Simulation summary

Calculations on orthorhombic Cu₂Cs₃I₅ in Pnma with PBE0 yield a ΔH_f of -1.21 eV per atom.
Calculations on kyawthuite (BiSbO₄) in C2/c with rVV10 yield a ΔH_f of -1.49 eV per atom.
Calculations on LiCrGe2O6 in P21/c with HSEsol yield a ΔH_f of -2.04 eV per atom.
Calculations on Ba2HgS5 in Pnma with DFT (r2SCAN) yield a ΔH_f of -1.36 eV per atom.
Calculations on rhombohedral RbBO₂ in R3̄c with PET-MAD (a learned potential that was trained on r²SCAN), at its own relaxed structure and not DFT's yield a ΔH_f of -2.46 eV per atom. In experiments on it, the formation enthalpy is -971 kJ/mol (298 K).
Calculations on trigonal Ta₂NiBa₃O₉ in P3̄m1 with r²SCAN+U yield a ΔH_f of -3.14 eV per atom.
Calculations on HoCoO3 in Pnma with optB86b-vdW yield a ΔH_f of -2.54 eV per atom.
With HSEsol, we obtain for L12 Pd₃Y a ΔH_f of -1.04 eV per atom. Experiment gives Pd3Y (Pm-3m) a formation enthalpy of -316 kJ/mol (direct synthesis calorimetry).